First-principles data

Formula, Symmetry, Case, measured, Functional, Result
Zr2GeSiO8, "C2/m, no. 12", -, -, r2SCAN, calculated band gap Eg 1.9 eV
ScTaSe2Te2, "P3m1, no. 156", -1% [11-20] uniaxial strain, -, PBE+D3(BJ), a-axis length 3.562 angstrom; cell parameter along the c axis 13.56 angstrom; theoretical density 7.178 g/cm³; ⟨dNN⟩ 2.695 angstrom; shortest bond length from Sc to its first coordination sphere 2.568 angstrom; first-shell Sc bond distance (max.) 2.570 angstrom
Mn21In2B6, "Fm-3m, no. 225", -, -, PBE, total magnetic moment per atom 0.8 μ_B/atom
TiVO4, "Cmmm, no. 65", "(010) biaxial strain, ε = +0.5%", -, PBEsol, V/N 10 Å³/atom
MoTe2, -, "free-standing 2D crystal, uniaxial ΔL/L0 = +4.5% along the in-plane direction orthogonal to a shortest lattice vector", -, LDA, strain-induced change in total energy 18.12 meV atom⁻¹; uniaxial membrane stress (negative in compression) 3.565 N/m
A15 Mo3Ir, -, "(110) biaxial strain, ε = +1.5%", -, r2SCAN, N(E) within ~0.2 eV of EF 1.168 states/eV per atom; strain-induced change in total energy 9.311 meV atom⁻¹; avg. in-plane stress (+ = tension) 6.495 GPa
Cd2SeTe, "R-3m, no. 166", -, -, PBEsol, N(E) within ~0.2 eV of EF 0.305 states/eV per atom; average Fermi velocity 4.894 10⁵ m/s; Voigt–Reuss–Hill shear modulus 25.22 GPa; polycrystalline Young's modulus (Hill) 66.73 GPa; c11 92.99 GPa; c12 46.14 GPa
InAlO3, R3, -1.5% biaxial strain in the (0001) plane, -, MACE-MPA-0 (machine-learned potential), V/N 11 Å³/atom
Ba2ZrTiO6, "Amm2, no. 38", -, "Ba2ZrTiO6 (alloy, Pm-3m): band gap 3.3 eV (diffuse reflectance)", PBE0, calculated band gap Eg 5.0 eV
HfNbCN, "P4/mmm, no. 123", -, -, PBEsol, N(E) within ~0.2 eV of EF 0.342 states/eV per atom; average Fermi velocity 8.257 10⁵ m/s; Voigt–Reuss–Hill shear modulus 198.2 GPa; polycrystalline Young's modulus (Hill) 486.4 GPa; c11 515.9 GPa; c12 244.4 GPa
In2Ga2P3As, "Pm, no. 6", -, -, PBE, CBM effective mass 0.05 m0
Hg10SSe8Te, "Cm, no. 8", -, -, Stillinger-Weber (force field), bulk modulus B 52 GPa
TaNbS5, "Pmm2, no. 25", -, -, PBEsol, calculated band gap Eg 0.5 eV
Ga2PAs, "P3m1, no. 156", at the lattice parameters of In2PAs, -, PBE, lowest zone-centre optic mode frequency (negative when imaginary) 74.16 cm-1
MnFeCo3Ni3, "R-3m, no. 166", -, -, LDA, calculated band gap Eg 0.0 eV
alpha-GeTe, R3m, -, bulk modulus 36.7 GPa (resonant ultrasound spectroscopy at room temperature), PBEsol, bulk modulus B 45 GPa